[PBE] orthorhombic TaNbC2 [Imm2]: volumetric mass density = 10.65 g cm⁻³, average nearest-neighbor distance ⟨d_NN⟩ = 2.274 Å, unit-cell edge length a = 3.053 Å, cell length b = 5.752 Å, cell parameter along the c axis = 5.290 Å, mean bond length between the C site and its 6 nearest neighbours = 2.275 Å
[PBEsol] B2 FeCo [Pm-3m]: volumetric mass density = 8.689 g cm⁻³, average nearest-neighbor distance ⟨d_NN⟩ = 2.424 Å, unit-cell edge length a = 2.799 Å, mean bond length between the Co site and its 8 nearest neighbours = 2.424 Å; vs lab value: density 8.2 g/cm³ (wairauite), a = 2.857 Å (diffraction)
[PBE+D3(BJ)] Y2Te2S [R-3m]: volumetric mass density = 5.351 g cm⁻³, average nearest-neighbor distance ⟨d_NN⟩ = 2.919 Å, unit-cell edge length a = 4.116 Å, cell parameter along the c axis = 29.50 Å, mean bond length between the Y site and its 6 nearest neighbours = 2.923 Å
[PBE] zinc-blende BP: volumetric mass density = 2.953 g cm⁻³, average nearest-neighbor distance ⟨d_NN⟩ = 1.969 Å, unit-cell edge length a = 4.547 Å, min. NN distance for B = 1.969 Å; vs lab value: density 2.97 g/cm³ (sphalerite, theoretical (X-ray) density), a = 4.538 Å